First-principles data

monoclinic BeLi2O4Si (space group Pc, No. 7) by HSE06 -> computed band gap 8.11 eV
triclinic Bi7O24PrTi6 (space group P1, No. 1) by r2SCAN (remark: 4f levels left out) -> computed band gap 2.79 eV
Bi2O2Se (space group I4/mmm) by DD-r2SCANH with spin-orbit coupling -> computed band gap 1.00 eV
monoclinic Cu2GeHgS2Se2 (space group C2, No. 5) by HSE06 -> computed band gap 0.79 eV
orthorhombic Ca2FeO4 (space group Cmce, No. 64) by r2SCAN+U -> computed band gap 0.00 eV
monoclinic Ga2Se5 (space group C2, No. 5) by HSE06 -> computed band gap 2.09 eV
orthorhombic LaZn4 (space group Cmcm, No. 63) by r2SCAN -> computed band gap 0.00 eV
monoclinic In4O8Sn (space group C2/m, No. 12) by DD-RSH-CAM with spin-orbit coupling -> computed band gap 4.06 eV
monoclinic AuGa3N20O56 (space group C2, No. 5) by HSE06 -> computed band gap 3.62 eV
LiZn2GaSe4 (space group I-4) by r2SCAN+rVV10 -> computed band gap 1.98 eV
LiNbO3-type O3SnZn by r2SCANh -> computed band gap 3.00 eV; vs experiment: band gap = 3.4 eV
tetragonal CdMg3S4 (space group I-42m, No. 121) by HSE06 -> computed band gap 3.86 eV
cubic Ge16Mg31Tl (space group I-43m, No. 217) by B3LYP -> computed band gap 0.00 eV
monoclinic Pd3Pt4Zn (space group C2/m, No. 12) by r2SCAN -> computed band gap 0.00 eV
orthorhombic BaInP (space group Pnma, No. 62) by HSE06 -> computed band gap 0.00 eV
hexagonal As2In2Sr (space group P6_3/mmc, No. 194) by HSE06 -> computed band gap 0.19 eV
orthorhombic AsCdGeP (space group I2_12_12_1, No. 24) by r2SCAN+rVV10 -> computed band gap 0.70 eV
InGa3N4 (space group P-43m) by HSE06 -> computed band gap 2.16 eV; vs experiment: InGa3N4 (alloy, P63mc): band gap = 2.55 eV (film, 105 nm, 295 K, optical transmission)
triclinic Cd4Hg7PdS4Te8 (space group P1, No. 1) by HSE06 -> computed band gap 0.46 eV
trigonal AlLaO6Te (space group P312, No. 149) by HSE06 with spin-orbit coupling -> computed band gap 5.46 eV
tetragonal AgAl3As2Te2 (space group P-4m2, No. 115) by DD-r2SCANH with spin-orbit coupling -> computed band gap 1.72 eV
orthorhombic Cd2HgSr (space group Cmcm, No. 63) by r2SCAN -> computed band gap 0.00 eV
Ba24CuSn7O40 (space group I-4) by r2SCAN -> computed band gap 0.00 eV
TiSn7O8(SO4)8 (space group P-1) by r2SCANh -> computed band gap 4.42 eV